formula; space group; functional; volume per atom [Å3/atom]; measured
Nd3GdAl4O12; Pm; r2SCAN meta-GGA; 10.6; -
AlPdPr; P-62m; r2SCAN meta-GGA; 21.5; -
AgPt2Mg4; R-3m; r2SCAN meta-GGA; 18.0; -
Ga9Mg2Pr3; Immm; r2SCAN meta-GGA; 20.5; -
wolframite-type GaTaO4; P2/c; r2SCAN meta-GGA; 10.6; -
Cu2ThAs2; Pnma; r2SCAN meta-GGA; 18.8; -
weberite-type La3TaO7; Cmcm; r²SCANh; 14.9; -
Pt2Nb; Immm; r2SCAN meta-GGA; 15.8; volume 15.60 Å³/atom (diffraction)
Al2Zn3Te6; R3; r²SCAN+rVV10; 29.8; -
Ag8Se; I4/mmm; r²SCAN+rVV10; 17.4; -
chalcopyrite ZnSiP2; I-42d; r²SCAN+rVV10; 18.8; -
Cd3Sr4Si5; P63/mmc; r2SCAN meta-GGA; 25.7; -
FeSc2Pa; Cmcm; r2SCAN meta-GGA; 21.2; -
PdMg4Ba; Pmma; r2SCAN meta-GGA; 26.4; -
BaSc2Si3O10; P21/m; r2SCAN meta-GGA; 12.4; volume 12.37 Å³/atom (diffraction)
cubic CdO2; Pa-3; PBE0; 12.5; -